Computed values

crystal	space group	theory	result	experimental value
α-Na₂IrO₃	-	RPBE	lattice constant a 5.590 Å; lattice constant b 9.670 Å; lattice constant c 5.737 Å; lattice parameter β 109.46 degrees	a = 5.43, b = 9.4, c = 5.61 Å (single crystal, single-crystal XRD, on the paper's own axes)
rhombohedral TiF₃	R3̄c	vdW-DF3-opt2	lattice constant a 5.539 Å; lattice constant c 13.568 Å	a = 5.434, c = 13.642 Å (diffraction)
α-Mg₃Bi₂	-	BEEF-vdW	lattice constant a 4.748 Å; lattice constant c 7.521 Å	a = 4.666, c = 7.401 Å (D5_2 (La2O3 type))
LaCuOTe	P4/nmm	optB88-vdW	lattice constant a 4.188 Å; lattice constant c 9.375 Å	a = 4.181, c = 9.342 Å (Rietveld refinement of powder diffraction)
fluorite-type SrCl₂	Fm3̄m	PBE	lattice constant a 7.036 Å	a = 6.977 Å (fluorite type)
orthorhombic Sr₂Bi₂O₅	Pnma	revPBE	lattice constant a 15.292 Å; lattice constant b 6.262 Å; lattice constant c 7.838 Å	a = 14.293, b = 6.172, c = 7.651 Å (XRD, on the paper's own axes)
KF	Fm-3m	vdW-DF3-opt2	lattice constant a 5.311 Å	a = 5.344 Å (NaCl structure, 298 K)
rock-salt RbBr	Fm3̄m	BLYP	lattice constant a 7.152 Å	a = 6.85 Å